[hybrid DFT (HSE06)] CdMo3 (space group Pm-3n, No. 223): calculated band-gap energy = 0.0 eV
[SG4] Au3InBi2 (space group I4/mmm): calculated band-gap energy = 0.0 eV
[hybrid DFT (HSE06)] Cu4ScGd (space group Pmma, No. 51), 1 + 1 superlattice: calculated band-gap energy = 0.0 eV
[hybrid DFT (HSE06)] SnGaIr2 (space group P-6m2, No. 187): calculated band-gap energy = 0.0 eV
[hybrid DFT (HSE06)] Cs4Cd4P2BiSb (space group P4mm, No. 99), 1 + 1 superlattice (remark: doubtful: differences from other cells or methods may come from unequal k-meshes, smearings or other settings): calculated band-gap energy = 0.3 eV
[WC+SOC] PdNiSc2 (space group P4/mmm, No. 123), 1 + 1 superlattice: calculated band-gap energy = 0.0 eV
[hybrid DFT (HSE06)] NaCl-type indium monoantimonide: calculated band-gap energy = 0.0 eV [experiment: InSb (sphalerite, F-43m): band gap = 0.17 eV (300 K, direct)]
[GLLB-SC] ordered Mg0.5Zn0.25Cd0.25S0.25Se0.75 (space group Cm, No. 8), 2 + 2 superlattice: calculated band-gap energy = 2.9 eV
[hybrid DFT (HSE06)] Ir2NiPtCu6 (space group Pm): calculated band-gap energy = 0.0 eV
[hybrid DFT (HSE06)] zinc carbodiimide (space group R-3m, No. 166): calculated band-gap energy = 3.4 eV [experiment: ZnCN2 (I-42d): band gap = 4.32 eV (indirect gap)]
[hybrid DFT (HSE06)] FeLa2Ba (space group R3m, No. 160): calculated band-gap energy = 0.0 eV
[hybrid DFT (HSE06)] KNaCd2Bi2 (space group P-3m1): calculated band-gap energy = 0.0 eV
[AM05] CuRh2W (space group I4/mmm, No. 139): calculated band-gap energy = 0.0 eV
[r2SCAN+rVV10] cubic BaPbO3 (space group Pm-3m): calculated band-gap energy = 0.0 eV
[LDA (VWN)] Co2ZrLaGe2 (space group P-3m1, No. 164): calculated band-gap energy = 0.0 eV
[TPSSh] InCdAgS3 (space group Cm, No. 8): calculated band-gap energy = 1.0 eV
[hybrid DFT (HSE06)] SnNiLaSi (space group Cmcm, No. 63): calculated band-gap energy = 0.0 eV
[hybrid DFT (HSE06)] RbFe2Se2 (space group I4/mmm, No. 139): calculated band-gap energy = 0.0 eV
[DFT (PBEsol)] CuFeNb4 (space group P4/nbm, No. 125), 1 + 1 superlattice: calculated band-gap energy = 0.0 eV
[MVS] LaCoGa2Bi (space group P4/mmm): calculated band-gap energy = 0.0 eV
[hybrid DFT (HSE06)] Sc2CdO (space group R-3m, No. 166): calculated band-gap energy = 0.0 eV
[v2-sregTM] TaNbAu6Zn4 (space group P4/mmm), 1 + 1 superlattice: calculated band-gap energy = 0.0 eV
[TM] ordered CdSi0.5Ge0.5N2 (space group I-4, No. 82), 3 + 3 superlattice: calculated band-gap energy = 1.3 eV
[LDA (VWN)] ordered Ga2Se2Te0.5S0.5 (space group Imm2, No. 44), 1 + 1 superlattice: calculated band-gap energy = 1.5 eV
[hybrid DFT (HSE06)] SnPbSe2 (space group R3m, No. 160): calculated band-gap energy = 0.9 eV
[DD-PBE0] PdLuLiSi (space group F-43m, No. 216): calculated band-gap energy = 0.6 eV
[hybrid DFT (HSE06)] IrSnS (space group P21/c): calculated band-gap energy = 1.1 eV
[HSE12] Po2Bi2S, sheet, two layers, parallel, Po over S: calculated band-gap energy = 0.9 eV
[HSEsol] Sn2PtSrGe (space group I4mm, No. 107): calculated band-gap energy = 0.0 eV
[DFT (PBEsol)] Nb2CrIr (space group P4/mmm): calculated band-gap energy = 0.0 eV
[DFT (PBEsol)] RhSiS (space group P21/c): calculated band-gap energy = 0.0 eV
[DFT (PBEsol)] FeYC2 (space group Cc, No. 9): calculated band-gap energy = 0.0 eV